Calculated properties

MgTiO3 (magnesium titanate) (R32, No. 155), R32 order with 12% unlike pairs
functional: rigid-ion Morse (force field)
volume per atom: 11.0 Å³/atom
experiment: MgTiO3 (R-3): volume 10.26 Å³/atom (diffraction)

TiWO5 (Pmc21, No. 26), +1.5% uniaxial strain along [100]
functional: PET-OMAD-S (machine-learned potential)
volume per atom: 16.0 Å³/atom

WRu3IrSi5 (P4mm, No. 99)
functional: MACE-MPA-0 (machine-learned potential)
volume per atom: 13.0 Å³/atom

SnGe2STe2 (P-3m1, No. 164), at 2 GPa
functional: DFT-LDA
volume per atom: 24.2 Å³/atom

Ti5Ir6Al (Immm)
functional: HSE
volume per atom: 14.5 Å³/atom

rock-salt CdTe (Fm-3m), -1.5% biaxial strain in the (110) plane
functional: AM05
volume per atom: 26.9 Å³/atom
experiment: unstrained CdTe (F-43m): volume 34.01 Å³/atom (diffraction)

ScRhSn (Pnma)
functional: r²SCAN
volume per atom: 19.4 Å³/atom

Pt6Mn5Al (C2/m, No. 12)
functional: r²SCAN
remark: not the ground state
volume per atom: 15.1 Å³/atom

ZrCoAs (P4/nmm, No. 129)
functional: OFR2
volume per atom: 17.4 Å³/atom

LiTiPtGa (P-43m, No. 215)
functional: GGA-PBEsol
volume per atom: 14.2 Å³/atom

BeCd5Se6 (P3m1)
functional: r²SCAN
volume per atom: 27.0 Å³/atom

U2BiN2 (I4/mmm), +1.6% biaxial strain in the (001) plane
functional: GGA-PBEsol
volume per atom: 18.6 Å³/atom
experiment: unstrained U2BiN2 (I4/mmm): volume 19.37 Å³/atom (diffraction)